HSE12 predicts that a nanosheet of V2CdBr6 (C2/m) (layer number N = 1) (remark: not the ground state) has a largest spin moment on one atom of 2.743 μB.
LDA+U predicts that the (0001) surface plane of AmCl3 (P63/m) (8.2 Å slab) (remark: doubtful: the result may have an error that comes from the set-up or the analysis) has a largest spin moment on one atom of 5.745 μB.
DFT (PBEsol) gives the (010) surface plane of BaCuCrTe3 (P21/m) (6.3 Å slab) a largest spin moment on one atom of 3.212 μB.
r2SCAN+rVV10 gives the (10-10) surface plane of NaTl2CrCl6 (P-3m1) (6.0 Å slab) a largest spin moment on one atom of 2.807 μB.
mBEEF predicts that a neutral Zn vacancy (V_Zn) in ordered Mg0.4Cd0.4Zn0.2Te (I-4m2) (50-atom simulation cell) has a largest spin moment on one atom of 0.196 μB.
TM predicts that CmO2 (Fm-3m) has a largest spin moment on one atom of 6.086 μB.
SOGGA predicts that the (11-20) surface of LaNiO6I (P312) (7.8 Å film) has a largest spin moment on one atom of 0.721 μB.
DFT (r2SCAN) gives the (11-20) surface plane of YCr2O6 (P-31m) (9.8 Å slab) a largest spin moment on one atom of 1.806 μB.
DFT (PBEsol) gives the (100) surface plane of CoAu8 (I4/mmm) (17.4 Å slab) (remark: not the ground state) a largest spin moment on one atom of 1.891 μB.
r2SCAN+SOC predicts that the (100) surface plane of CaFeO3 (Pnma) (5.3 Å slab) has a largest spin moment on one atom of 3.197 μB and a largest orbital moment on one atom, in size of 0.011 μB.
DFT (r2SCAN) predicts that the (001) surface plane of AmI2 (P21/c) (11.4 Å slab) has a largest spin moment on one atom of 6.918 μB.
HISS gives the (110) surface plane of CsFe2Se3 (Cmcm) (14.8 Å slab) a largest spin moment on one atom of 3.020 μB.
r2SCAN+rVV10 predicts that MnZn2WO6 (R3) (remark: not the ground state) has a largest spin moment on one atom of 4.245 μB.
DFT (LDA) predicts that MnFeSi (P3m1) (remark: not the ground state; doubtful: the moment doesn't fit the electron count, so bands are partly filled on this k-mesh) has a largest spin moment on one atom of 2.123 μB.
DFT (r2SCAN) predicts that the (101) surface plane of EuZnSbF (P4/nmm) (7.7 Å slab) has a largest spin moment on one atom of 6.574 μB.
DFT (PBEsol) predicts that a neutral Ga vacancy (V_Ga) in ordered In0.25Ga0.25Al0.5P (R3m) (32-atom simulation cell) has a largest spin moment on one atom of 0.176 μB.
rev-vdW-DF2 gives H substituting for O (3-fold site) in M-YTaO4 (C2/c) (1 in 16) (remark: doubtful: differences from other cells or methods may come from unequal k-meshes, smearings or other settings) a largest spin moment on one atom of 0.565 μB.
hybrid DFT (HSE06) gives the (110) surface plane of hollandite-type MnO2 (13.7 Å slab) (remark: not the ground state) a largest spin moment on one atom of 2.775 μB.
DFT (PBEsol) gives Co2As2O7 (P1) (remark: not the ground state) a largest spin moment on one atom of 2.529 μB.
HSE03 gives Mn3N2 (I4/mmm) a largest spin moment on one atom of 3.478 μB. Experiment gives Mn3N2 (I4/mmm) an ordered moment of 3.4 μB (for Mn, 11 K, neutron powder diffraction).
DFT (PBEsol) gives a (001) slab of NiGaO3 (~9 Å thick ({0001} of the parent hexagonal lattice), outermost Ga replaced by In) a largest spin moment on one atom of 1.288 μB.
DFT (PBEsol) gives the (110) surface of ZrTi4Co (P4/mmm) (6.3 Å film) (remark: doubtful) a largest spin moment on one atom of 0.347 μB.
DFT (r2SCAN) gives Al-site Ir (Ir_Al) in wurtzite AlN (P63mc) (on 1 of 24 sublattice sites) (remark: doubtful: differences from other cells or methods may come from unequal k-meshes, smearings or other settings) a largest spin moment on one atom of 0.921 μB.
DFT (r2SCAN) gives Mg6Cd9BiSe14 (Cm) a largest spin moment on one atom of 0.290 μB.
r2SCAN+rVV10 predicts that the (11-20) surface plane of BaScIrO6 (P312) (5.3 Å slab) has a largest spin moment on one atom of 0.000 μB.
hybrid DFT (HSE06) gives a (001) slab of Pt3AgCu8 (~13 Å thick ({111} of the parent cubic lattice), outermost Cu replaced by Co) a largest spin moment on one atom of 2.465 μB.
DFT (r2SCAN) gives MnB2SnO6 (R-3) a largest spin moment on one atom of 4.462 μB.
DFT (PBEsol) predicts that the (11-20) surface plane of LiCrSe2 (R-3m) (7.3 Å slab) has a largest spin moment on one atom of 2.937 μB.
r2SCAN+D3(BJ) predicts that a neutral S vacancy (V_S) (site 4 of 4) in TaNb2MoS8 (P-6m2) (48-atom simulation cell) has a largest spin moment on one atom of 0.496 μB.
DFT (PBEsol) gives Cu-site Zn (Zn_Cu) (site 2 of 2) in BaSrCu (P1) (on 1 of 12 sublattice sites) a largest spin moment on one atom of 0.016 μB.
DFT (r2SCAN) gives the (100) surface plane of Sr2MnO3Cl (P4/nmm) (5.8 Å slab) a largest spin moment on one atom of 3.403 μB.
r2SCAN+rVV10 predicts that the (11-20) surface plane of BaMnP2S8 (P-3) (8.7 Å slab) (remark: doubtful: the cell isn't fully relaxed) has a largest spin moment on one atom of 3.844 μB.